DFT results

| Compound | Space group | System | Theory | Calculated band gap [eV] | experimental value |
|---|---|---|---|---|---|
| In$_{2}$Ba$_{2}$O$_{5}$ | C2/m | - | DFT (LDA) | 1.62 | In2Ba2O5 (Ima2): optical gap 2.94 eV (at an unstated temperature, by diffuse reflectance spectroscopy, on a polycrystal) |
| GaSbO$_{4}$ | C2/m | [010]–[001] shear strain: +1.5% | evGW@r2SCAN | 4.37 | - |
| Al$_{2}$Cu$_{3}$La | P6/mmm | keeping the LaAg$_{3}$Al$_{2}$ lattice | hybrid DFT (HSE06) | 0.00 | - |
| IrV$_{7}$ | Im$\bar{3}$m | - | hybrid DFT (HSE06) | 0.00 | - |
| Zn$_{3}$IrTa$_{4}$ | Pmmm | - | hybrid DFT (HSE06) | 0.00 | - |
| Al$_{4}$ZnAs$_{4}$Se | R3m | - | hybrid DFT (HSE06) | 2.15 | - |
| FeBiTe | P21/c | - | hybrid DFT (HSE06) | 0.70 | - |
| stillwellite-type PbBPO$_{5}$ | - | +2.4% (10$\bar{1}$0) biaxial strain | hybrid DFT (HSE06) | 5.87 | - |
| In$_{2}$Y$_{2}$La$_{2}$O | I4/mmm | - | HSEsol | 0.00 | - |
| Ca3Cu3Ga6Sn2Si | C2 | at 9 GPa | hybrid DFT (HSE06) | 0.00 | - |
| Mg$_{2}$Si | Fm$\bar{3}$m | - | optB88-vdW | 0.33 | band gap 0.77 eV (antifluorite, 0 K, indirect) |
| Dy2O2Se | P-3m1 | - | hybrid DFT (HSE06) | 0.00 | - |